DFT results

[HSE06+D3(BJ)] C12H8O4S4 (space group #20): calculated energy gap = 2.48 eV
[r2SCAN+rVV10] C5FeS5 (space group C2/c): calculated smallest valence-to-conduction band gap at the same k-point = 2.239 eV
[MACE-MPA-0 (machine-learned potential)] YbHg2P2 (space group P-3m1): stiffness matrix element C44 = 23.77 GPa, ν (Hill average) = 0.300, longitudinal sound velocity vl (polycrystalline) = 3.374 km/s, transverse acoustic velocity vT in polycrystalline form = 1.804 km/s, ΘD (elastic) = 211.6 K
[DFT (PBEsol)] Co6PdNi (space group #25): unit cell dimension a = 2.520 Å, unit-cell edge length b = 8.080 Å, c-axis length = 4.309 Å, density ρ = 9.815 g/cm³, nearest-neighbor distance averaged over all atoms = 2.433 Å
[HSE06 hybrid DFT] ZnGa2S2TeSe (space group #1), ε_[001] = -0.8%, uniaxial: strong optical absorption onset E_onset at 10 μm⁻¹ = 3.378 eV, reflectivity R(λ = 589 nm) = 20.51 %, optical constant n at 589 nm = 2.655, k at 589 nm = 0.000, optical constant n at 193 nm = 2.585, k at 193 nm = 1.931
[BLYP] tetragonal TlS (space group I4/mcm): cell volume per atom = 31.3 Å³/atom; vs measured: volume = 25.76 Å³/atom (diffraction)
[TASK] RbLiIrCl6 (space group #149): magnetic moment = 0.11 μ_B/atom
[RPA@r2SCAN] MoCo2Ni (space group #139) (remark: doubtful: it includes the strain energy of another functional's geometry): E_form = 0.07 eV/atom
[EAM (force field)] Fe4CoNi3 (space group #123): bulk elastic modulus = 140 GPa
[r2SCAN meta-GGA] Y3TiCo8 (space group #160) (remark: doubtful): E_form = -0.12 eV/atom
[rev-vdW-DF2] InGaS3 (space group #36), (010)-plane biaxial strain: +2.4%: cell volume per atom = 23.2 Å³/atom
[HSE06 hybrid DFT] Ti3Pd2PtIn3 (space group #189), ε_[0001] = +3.6%, uniaxial: magnetic moment = 0.30 μ_B/atom
[r2SCAN meta-GGA] Ca2BO3F (space group R-3c): E_form = -3.17 eV/atom
[r2SCAN-L] Mg3HgAg2 (space group P4/mmm): E_form = -0.16 eV/atom
[PET-OMat-S (machine-learned potential)] LuCoPb (space group #194): E_form = -0.14 eV/atom
[MACE-MPA-0 (machine-learned potential)] Nb4CoPtAl6 (space group #164), (0001)-plane biaxial strain: -2.4%: cell volume per atom = 15.1 Å³/atom
[r2SCAN+D3(BJ)] copper(I) orthovanadate (Cu3VO4) (space group #164), cell parameters taken from Cu3PO4 (remark: doubtful): orientationally averaged effective hole mass (harmonic average) = 2.042 mₑ
[r2SCAN meta-GGA] Ga2Al4As3Sb3 (space group #156): shear modulus (VRH average) = 37.10 GPa, Hill Young's modulus EH = 92.79 GPa, stiffness matrix element C11 = 115.5 GPa, stiffness matrix element C12 = 36.03 GPa, stiffness matrix element C13 = 31.05 GPa
[SevenNet-l3i5+D3(BJ) (machine-learned potential)] C16H8Se3 (space group P212121) (remark: without LO-TO splitting): ω_max(Γ) = 3130 cm-1
[r2SCAN meta-GGA] CsK2TlCl4 (space group P2/m), +1.5% biaxial strain in the (010) plane: strong optical absorption onset E_onset at 10 μm⁻¹ = 4.882 eV, reflectivity R(λ = 589 nm) = 7.156 %, optical constant n at 589 nm = 1.730, k at 589 nm = 0.000, optical constant n at 193 nm = 1.417, k at 193 nm = 0.744
[WC] ScCoC (space group #131), (100)-layered antiferromagnetic order (remark: doubtful): largest single-site spin moment (m_max) = 0.607 μB
[PET-OMat-S (machine-learned potential)] HfTa5Si4 (space group #83): shear modulus (VRH average) = 108.1 GPa, Hill Young's modulus EH = 273.8 GPa, stiffness matrix element C11 = 335.7 GPa, stiffness matrix element C12 = 117.8 GPa, stiffness matrix element C13 = 137.5 GPa, stiffness matrix element C33 = 303.6 GPa
[r2SCAN+rVV10] WIr4 (space group #87): density of states within about 0.2 eV of the Fermi energy = 0.779 states/eV per atom
[r2SCAN meta-GGA] Ir3AgCu4 (space group Cm), -1% biaxial strain in the (001) plane: calculated energy gap = 0.00 eV